Computed values

PET-OMat-S (machine-learned potential) predicts that trigonal Ge7Sn (space group No. 156) has a mean atomic volume of 25.5 Å^3/atom.
MACE-MPA-0 (machine-learned potential) gives skutterudite CoAs3 (space group Im-3) a mean atomic volume of 17.7 Å^3/atom. Measurements on CoAs3 (Im-3) find a volume of 17.20 Å³/atom (diffraction).
GFN1-xTB (tight binding) gives monoclinic TiRu3O8 (space group No. 10) (ε_biax = -3% in the (001) plane, all other strains zero) a strain energy of 21.54 meV per atom and an avg. in-plane stress (+ = tension) of -11.97 GPa.
r2SCAN predicts that monoclinic CSi3 (space group No. 11) has a density of states N(E) averaged over approximately EF ± 0.2 eV of 0.131 states/eV per atom.
PBEsol gives tetragonal Zr2Co2In (space group No. 127) a ρ of 8.400 g cm⁻³, an average nearest-neighbor distance of 2.630 Å, a lattice parameter a of 7.094 Å, a length of lattice vector c of 3.261 Å and an avg. NN distance at the Co site (9 neighbors) of 2.674 Å. Measurements on it find a = 7.205, c = 3.316 Å (powder, X-ray diffraction).
PBEsol gives rhombohedral FeNiHf2O6 (space group No. 146) (+4.5% biaxial strain parallel to (0001)) a net magnetic moment μ of 0.60 μB per atom.
RPBE predicts that Zn2Ga3AlO8 (space group R-3m) has a calculated band gap of 2.99 eV.
PBEsol gives monoclinic Ta5NbRu6 (space group No. 12) (at 6 GPa) a density of states N(E) averaged over approximately EF ± 0.4 eV of 0.849 states/eV per atom.